In experiments on VNi3 (I4/mmm) at ambient pressure, a = 3.522, c = 7.184 Å (diffraction). D022 VNi3 (I4/mmm) (at 8 GPa) was studied in GGA-PBE, where its a equals 3.488 angstrom, its unit cell dimension c equals 7.133 angstrom, its theoretical density equals 8.688 g/cm³, its avg. NN distance r_NN equals 2.466 angstrom, its shortest center-to-vertex distance in the Ni coordination polyhedron equals 2.466 angstrom and its longest Ni–neighbour distance in the first coordination sphere equals 2.494 angstrom. When GeBi4Te7 (P-3m1) is measured, a = 4.356, c = 23.928 Å (powder X-ray diffraction) and the density is 7.638 g/cm³ (trigonal, calculated from lattice parameters). GeBi4Te7 (P-3m1) was studied in rev-vdW-DF2, where its a equals 4.395 angstrom, its unit cell dimension c equals 24.09 angstrom, its theoretical density equals 7.426 g/cm³, its avg. NN distance r_NN equals 3.083 angstrom, its shortest center-to-vertex distance in the Ge coordination polyhedron equals 3.027 angstrom and its longest Ge–neighbour distance in the first coordination sphere equals 3.027 angstrom. Fe3Co4PtPd4 (Pmm2, orthorhombic) (under biaxial strain of -2.25% in the (010) plane) was studied in GGA-PBEsol, where its a equals 3.625 angstrom, its b-axis lattice constant equals 3.811 angstrom, its unit cell dimension c equals 10.73 angstrom, its theoretical density equals 11.47 g/cm³, its avg. NN distance r_NN equals 2.529 angstrom and its shortest center-to-vertex distance in the Pd coordination polyhedron equals 2.493 angstrom. Within GGA-PBEsol, Ge5Si (P3m1, trigonal) (P = 1 GPa) is found to have an a of 3.973 angstrom, a unit cell dimension c of 9.718 angstrom, a theoretical density of 4.890 g/cm³, an avg. NN distance r_NN of 2.421 angstrom, a shortest center-to-vertex distance in the Si coordination polyhedron of 2.395 angstrom and a longest Si–neighbour distance in the first coordination sphere of 2.419 angstrom. Within GGA-PBE, CdMn2ZnSe4 (Pm, monoclinic) (under biaxial strain of -1.5% in the (100) plane) is found to have an a of 7.248 angstrom, a b-axis lattice constant of 4.115 angstrom, a unit cell dimension c of 7.135 angstrom, a theoretical density of 4.976 g/cm³, an avg. NN distance r_NN of 2.507 angstrom and a shortest center-to-vertex distance in the Se coordination polyhedron of 2.470 angstrom. Pb3Ti2SnO9 (P4mm, tetragonal) was studied in GGA-PBEsol, where its a equals 3.943 angstrom, its unit cell dimension c equals 12.44 angstrom, its theoretical density equals 8.419 g/cm³ and its avg. NN distance r_NN equals 2.049 angstrom. In2GaAlO6 (P-6m2, hexagonal) (under biaxial strain of -0.75% in the (0001) plane) was studied in GGA-PBEsol, where its a equals 3.264 angstrom, its unit cell dimension c equals 12.04 angstrom, its theoretical density equals 6.310 g/cm³, its avg. NN distance r_NN equals 1.961 angstrom, its shortest center-to-vertex distance in the Al coordination polyhedron equals 1.882 angstrom and its longest Al–neighbour distance in the first coordination sphere equals 1.885 angstrom. Experimentally, unstrained AlBO3 (R-3c) has a = 4.464, c = 13.745 Å (diffraction). Within GGA-PBEsol, calcite-type AlBO3 (R-3c, rhombohedral) (under biaxial strain of +1.5% in the (0001) plane) is found to have an a of 4.544 angstrom, a unit cell dimension c of 13.61 angstrom, a theoretical density of 3.511 g/cm³, an avg. NN distance r_NN of 1.502 angstrom, a shortest center-to-vertex distance in the Al coordination polyhedron of 1.945 angstrom and a longest Al–neighbour distance in the first coordination sphere of 1.945 angstrom.